Computed values

Q: What does PET-MAD-S 1.6 (machine-learned potential) give for Cd5HgS3Te3 (space group Cm, #8) (under biaxial strain of -0.8% in the (001) plane)?
A: The volume is 29.9 Å³/atom.

Q: What does PET-OMat-S (machine-learned potential) give for Ba2SrCu3As3 (space group R32, #155) ([11-20] axis strained uniaxially by +1%)?
A: The volume is 24.9 Å³/atom.

Q: What does PBEsol give for CaSnBi2O8 (space group Immm, #71)?
A: The volume is 13.9 Å³/atom.

In experiments on C28H22O2S4 (P21/c) at ambient pressure, the volume is 10.96 Å³/atom (173 K, diffraction).
Q: What does r²SCAN+D3(BJ)-ATM give for C28H22O2S4 (space group P21/c) (at 2 GPa)?
A: The volume is 9.5 Å³/atom.